Simulation summary

* SnSiGe2 [I-42d]: GGA-PBEsol calculated smallest direct gap 0.415 eV
* zirconium orthogermanate [Cmmm]: PBEsol0 calculated smallest direct gap 3.588 eV
* cubic perovskite lead hafnium oxide, Pmmm initial structure: HSE06@PBE calculated smallest direct gap 3.520 eV; vs expt.: PbHfO3 (perovskite, Pbam): band gap 3.4 eV (optical measurement)
* MgCd2ZnSe4 [Cm]: TPSS calculated smallest direct gap 1.253 eV
* AgNa3O2 [R-3m]: GGA-PBEsol calculated smallest direct gap 1.573 eV
* 2H-zinc monosulfide: TPSS calculated smallest direct gap 2.323 eV; vs expt.: band gap 3.91 eV (2H, 2 K, gap at Gamma)
* Y2ScInN4 [Pmmm], shear strain of +6.75% between the [100] and [010] directions: GGA-PBEsol calculated smallest direct gap 0.411 eV
* HgHF [F-43m]: HSE06@PBE calculated smallest direct gap 2.352 eV